Simulation summary

At the r²SCAN level, orthorhombic NbV₆W (space group Amm2, orthorhombic) shows an E_f of 0.01 eV/atom. At the r²SCAN level, tetragonal Zr₄TiZn (space group P4/mmm, tetragonal) shows an E_f of -0.06 eV/atom. At the r²SCAN level, orthorhombic CaIrZnGa (space group Cmc2₁, orthorhombic) shows an E_f of -0.53 eV/atom. At the r²SCAN level, tetragonal FeNi₁₂Si₃ (space group P4/mmm, tetragonal) shows an E_f of -0.35 eV/atom. At the r²SCAN level, monoclinic CuScSnSe₃ (space group P2₁/m, monoclinic) shows an E_f of -0.97 eV/atom. According to r²SCAN, hexagonal Ni₃Rh₃Cu (space group P6₃/m, hexagonal) has an E_f of 0.07 eV/atom. According to r²SCAN, LaRhSn (space group C2/m) has an E_f of -0.94 eV/atom. According to r2SCAN+rVV10, Cs5Rb2OCl (space group Cmc21) has an E_f of -0.87 eV/atom. At the r²SCAN level, tetragonal K₃ZnH₅ (space group I4/mcm, tetragonal) shows an E_f of -0.32 eV/atom. According to r2SCAN+rVV10, KLiTlBi (space group R3m) has an E_f of -0.40 eV/atom. At the r²SCAN level, monoclinic Ag₄Te₂Se (space group C2/m, monoclinic) shows an E_f of -0.06 eV/atom. According to r²SCAN, tetragonal PtZnGa (space group P4₂/mmc, tetragonal) has an E_f of -0.54 eV/atom. According to r²SCAN, hexagonal SrCaSi (space group P-62m, hexagonal) has an E_f of -0.51 eV/atom. According to r²SCAN, triclinic OsSi₄As₄ (space group P1, triclinic) has an E_f of -0.20 eV/atom. At the r²SCAN level, orthorhombic BaYCuS₃ (space group Cmcm, orthorhombic) shows an E_f of -1.99 eV/atom. At the r2SCAN+rVV10 level, monoclinic C₂H₈Br₃CdN (space group P2₁/c, monoclinic) shows an E_f of -0.48 eV/atom. According to r²SCAN, hexagonal Sc₂Pd₁₂Ge₇ (space group P-6, hexagonal) has an E_f of -0.63 eV/atom. According to r2SCAN+U, ZnV3(P2O7)2 (space group P21/c) has an E_f of -2.38 eV/atom. According to r²SCAN, monoclinic AgVO₃ (space group P2₁/m, monoclinic) has an E_f of -1.80 eV/atom. According to r2SCAN+rVV10, RbTl2U3S8 (space group R3m) has an E_f of -1.39 eV/atom. At the r²SCAN level, tetragonal SrMg₄Ga₄ (space group P4₂/nmc, tetragonal) shows an E_f of -0.23 eV/atom. According to r²SCAN, tetragonal Zr₄TiN₅ (space group I4/m, tetragonal) has an E_f of -1.90 eV/atom. According to r²SCAN, tetragonal NaRh₂SiP (space group I4mm, tetragonal) has an E_f of -0.78 eV/atom. According to r²SCAN, tetragonal Rh₄Pd₂In₂C (space group P4/mmm, tetragonal) has an E_f of -0.28 eV/atom. At the r²SCAN level, cubic Fe₃Al (space group Fm-3m, cubic) shows an E_f of -0.14 eV/atom. Experimentally, it has a formation enthalpy of -78 kJ/mol (assessed experimental data). At the r2SCAN+rVV10 level, tetragonal La₂YInN (space group P4/mmm, tetragonal) shows an E_f of -1.08 eV/atom. At the r²SCAN level, hexagonal K₃Li₂Ba₃Al₄O₂(BO₃)₆F (space group P-62c, hexagonal) shows an E_f of -2.91 eV/atom. At the r²SCAN level, Co3PtAl4 (space group P4/mmm) shows an E_f of -0.65 eV/atom. According to r²SCAN, monoclinic K₂SmYO₄ (space group P2/m, monoclinic) has an E_f of -2.96 eV/atom. At the r2SCAN+rVV10 level, tetragonal Cs₂ReI₂Cl₄ (space group I4/mmm, tetragonal) shows an E_f of -1.43 eV/atom. According to r²SCAN, tetragonal Hf₂TiGa (space group P4/mmm, tetragonal) has an E_f of -0.27 eV/atom. According to r2SCAN+rVV10, monoclinic Tl₂Ac₂HfS₆ (space group C2/m, monoclinic) has an E_f of -1.70 eV/atom.